Computed values

When bulk AlP (zincblende, F-43m) is measured, the smallest direct gap is 3.58 eV (300 K). We ran HSE on the (11-20) surface of wurtzite aluminum phosphide (7.7 Å thin film) and found that its computed smallest direct gap is 2.611 eV.
When an atomically thin sheet of Tl4O3 [P21/m] (1L) is calculated with rev-vdW-DF2, the computed smallest direct gap is 1.288 eV.
In experiments on InAs (wurtzite, P63mc), the band gap is 0.44 eV (nanostructure, 300 K, polarized photocurrent spectroscopy). We ran GGA-PBEsol on the (11-20) surface of wurtzite InAs [P63mc] (10.7 Å film) and found that its computed smallest direct gap is 0.831 eV.
When Sn2Ge2SeTe3 [Pm] is calculated with HSE06@PBE (remark: doubtful: the step to a band edge, which was taken from another method's bands, may not hold here), the computed smallest direct gap is 0.638 eV.
We ran HSE on sinoite (disilicon dinitride oxide) and found that its computed smallest direct gap is 6.393 eV.
When bulk InGaS3 (P61) is measured, the band gap is 2.73 eV (imaging spectroscopic ellipsometry). We ran PBEsol+D3 on the (11-20) surface of InGaS3 [R3c] (9.5 Å thin film) and found that its computed smallest direct gap is 1.026 eV.
When the (11-20) surface of Sn4GeSeTe4 [R3m] (8.7 Å thin film) is calculated with r²SCAN, the computed smallest direct gap is 0.993 eV.
When bulk ZnO (hexagonal, P63mc) is measured, the band gap is 3.3 eV. We ran PW91 on the (10-10) surface of wurtzite zinc oxide (8.5 Å thin film) and found that its computed smallest direct gap is 1.240 eV.
When PbBr2 (Pnma) is measured, the band gap is 4.1 eV (8 K, two-photon excitation spectroscopy). When PbBr2 [R-3m] is calculated with LDA (VWN), the computed smallest direct gap is 2.328 eV.
Experimentally, bulk Al2O3 (sapphire, R-3c) has a band gap of 8.86 eV (perpendicular orientation). When the (11-20) surface of aluminum oxide (Al2O3) [R3m] (7.5 Å thin film) is calculated with HSE06@PBE, the computed smallest direct gap is 5.094 eV.
We ran r2SCAN+D3(BJ) on the (11-20) surface of Li5NCl2 [R-3m] (5.4 Å thin film) and found that its computed smallest direct gap is 1.932 eV.
We ran HSE06@PBE on the (11-20) surface of Zn4SSe2Te [P3m1] (4.0 Å thin film) and found that its computed smallest direct gap is 3.800 eV.
When In2AlPSb2 [Cm] is calculated with HSE, the computed smallest direct gap is 1.124 eV.
In experiments on bulk Mg3P2 (Ia-3), the band gap is 1.6 eV (approximate value). When the (11-20) surface of Mg3P2 [P-3m1] (12.4 Å film) is calculated with HSE06@PBE, the computed smallest direct gap is 1.631 eV.
We ran RPBE on the (11-20) surface of wurtzite SiGe [P63mc] (H-terminated 9.8 Å slab) and found that its computed smallest direct gap is 1.845 eV.
We ran HSE06@PBE on an atomically thin sheet of Sn2S3Se [Pmn21] (2L) and found that its computed smallest direct gap is 1.696 eV.
Experiment gives Ga3AlN4 (alloy, P63mc) a band gap of 3.95 eV (film, 106 nm, 300 K, spectroscopic ellipsometry). When the (11-20) surface of Ga3AlN4 [P3m1] (6.3 Å thin film) is calculated with PBE0@PBE, the computed smallest direct gap is 4.055 eV.
Experiment gives GaSe (P63mc) a band gap of 3.5 eV (film, 1 layer, 77 K, scanning tunnelling spectroscopy). When an atomically thin sheet of 4H-gallium selenide (3L) is calculated with HSE06@PBE, the computed smallest direct gap is 1.994 eV.
When W2S3Se [Pmn21] is calculated with r2SCAN+rVV10, the computed smallest direct gap is 1.468 eV.
We ran GGA-PBEsol on the (001) surface of InSc2N3 [Immm] (9.6 Å film) and found that its computed smallest direct gap is 0.708 eV.
When an atomically thin sheet of HfSSe [P3m1] (3L) is calculated with HSE, the computed smallest direct gap is 2.349 eV.
Experiment gives MgZnO2 (alloy, P63mc) a band gap of 4.5 eV (film). When the (11-20) surface of MgZnO2 [R3m] (8.1 Å thin film) is calculated with GGA-PBEsol, the computed smallest direct gap is 2.022 eV.
Experimentally, bulk BAs (zinc blende, F-43m) has a smallest direct gap of 4.12 eV (300 K, spectroscopic ellipsometry). We ran HSE on an atomically thin sheet of boron arsenide (BAs) [P63/mmc] (1L) and found that its computed smallest direct gap is 1.183 eV.
When the (010) surface of GeSiO4 [Cmmm] (6.1 Å thin film) is calculated with HSE06@PBE, the computed smallest direct gap is 4.367 eV.
As measured, GaS (hexagonal layered, P63/mmc) has a smallest direct gap of 3.1 eV. When gallium(II) sulfide (GaS) [P-6m2] is calculated with r2SCAN+D3(BJ), the computed smallest direct gap is 2.031 eV.
We ran LDA on the (111) surface of antifluorite potassium sulphide (4.2 Å thin film) and found that its computed smallest direct gap is 2.074 eV.
We ran GGA-PBEsol on the (11-20) surface of LiScS2 [P-6m2] (17.4 Å thin film) and found that its computed smallest direct gap is 1.221 eV.
We ran HSE on B2NP [R3m] and found that its computed smallest direct gap is 2.446 eV.
We ran r²SCAN on the (100) surface of alpha-LiFeO2-type lithium indium oxide (10.8 Å thin film) and found that its computed smallest direct gap is 2.650 eV.
When the (110) surface of rocksalt cesium fluoride [Fm-3m] (8.4 Å thin film) is calculated with GGA-PBEsol, the computed smallest direct gap is 4.482 eV.
We ran LDA on an atomically thin sheet of Mo2S3Se [P21/m] (2L) and found that its computed smallest direct gap is 1.460 eV.
We ran HSE06@PBE on the (11-20) surface of AlBN2 [P3m1] (5.7 Å thin film) and found that its computed smallest direct gap is 3.552 eV.